RbBaHf6N9 (Imm2) / r2SCAN meta-GGA / volume per atom 16.2 Å^3/atom
orthorhombic Rh₂SiAs (Pmn2₁, no. 31) / r2SCAN meta-GGA / volume per atom 14.7 Å^3/atom
cubic Na₃SF (Pm3̄m, no. 221) / r2SCAN meta-GGA / volume per atom 16.8 Å^3/atom
trigonal Hf₂ThS₆ (P3̄1m, no. 162) / r2SCAN+rVV10 / volume per atom 24.9 Å^3/atom
rhombohedral Sn₂Ta₃C₂ (R3̄m, no. 166) / r2SCAN meta-GGA / volume per atom 15.4 Å^3/atom
rhombohedral Pb₄Ca₃S₇ (R3, no. 146) / r2SCAN+rVV10 / volume per atom 24.9 Å^3/atom
hexagonal LaTlSe₂ (P6₃/mmc, no. 194) / r2SCAN meta-GGA / volume per atom 32.5 Å^3/atom
orthorhombic ZnDyCsSe₃ (Cmcm, no. 63) / r2SCAN meta-GGA / volume per atom 30.4 Å^3/atom [experimental value: volume 29.59 Å³/atom (153 K, diffraction)]
orthorhombic Lu₂SeS₂ (Pbcn, no. 60) / r2SCAN+rVV10 / volume per atom 23.5 Å^3/atom
cubic Ti₂B (Fm3̄m, no. 225) / r2SCAN meta-GGA / volume per atom 13.5 Å^3/atom
monoclinic Zn₆Cu₁₂Ge₅PoSe₂₄ (C2, no. 5) / HSE06 hybrid DFT / volume per atom 22.6 Å^3/atom
V8GeSi9As6 (P4mm) / r2SCAN meta-GGA / volume per atom 14.2 Å^3/atom
orthorhombic Sn₁₀RhGe₄AsO₃₂ (Fmmm, no. 69) / r2SCAN meta-GGA / volume per atom 11.1 Å^3/atom
hexagonal SnTiBa₃S₇ (P6₃, no. 173) / r2SCAN+rVV10 / volume per atom 28.2 Å^3/atom
tetragonal La₃SrSb₂ (P4/nmm, no. 129) / r2SCAN+rVV10 / volume per atom 33.5 Å^3/atom
CsMgSiTe3 (P-31m) / r2SCAN+rVV10 / volume per atom 36.1 Å^3/atom
cubic AlLiC (F4̄3m, no. 216) / r2SCAN meta-GGA / volume per atom 9.8 Å^3/atom
tetragonal Nb₂Ge (I4/mcm, no. 140) / r2SCAN meta-GGA / volume per atom 17.0 Å^3/atom
orthorhombic Hf₂MgN₃ (Immm, no. 71) / r2SCAN meta-GGA / volume per atom 11.2 Å^3/atom
monoclinic Cd₅O₁₀P₂ (P2₁/c, no. 14) / r2SCAN+rVV10 / volume per atom 12.4 Å^3/atom
Ag2WTe4 (I-42m) / r2SCAN meta-GGA / volume per atom 33.0 Å^3/atom
monoclinic FeKAs₂O₇ (P2₁/c, no. 14) / r2SCAN+U / volume per atom 14.6 Å^3/atom
Sc2Co2In (P4/mbm) / r2SCAN meta-GGA / volume per atom 17.4 Å^3/atom
rhombohedral LaBa₂N₂ (R3̄m, no. 166) / r2SCAN+rVV10 / volume per atom 27.2 Å^3/atom
tetragonal ordered Mg₀.₅Zn₀.₅O (I4₁/amd, no. 141) / r2SCAN meta-GGA / volume per atom 9.5 Å^3/atom
monoclinic CuBaSi₂O₆ (Pc, no. 7) / HSE06 hybrid DFT / volume per atom 14.0 Å^3/atom [experimental value: CuBaSi2O6 (I41/acd): volume 13.86 Å³/atom (diffraction)]
tetragonal Rh₂Sc₄Sr₃Ba₂Si₂O₁₀ (I4/mmm, no. 139) / DFT (PBEsol) / volume per atom 15.3 Å^3/atom
triclinic Al₁₄Ga₈Mg₃Sr₈Li₇N₃₁ (P1, no. 1) / r2SCAN meta-GGA / volume per atom 12.1 Å^3/atom
Zn12ScZrTi4O7N11 (Pc) / HSE06 hybrid DFT / volume per atom 12.3 Å^3/atom
ε-Cu3Sn (Pmmn) / r2SCAN meta-GGA / volume per atom 14.0 Å^3/atom [experimental value: volume 14.05 Å³/atom (diffraction)]
monoclinic ReW₇AgBa₁₅O₄₀ (Cm, no. 8) / HSE06 hybrid DFT / volume per atom 15.3 Å^3/atom
hexagonal NdO₃H₃ (P6₃/m, no. 176) / r2SCAN meta-GGA / volume per atom 9.6 Å^3/atom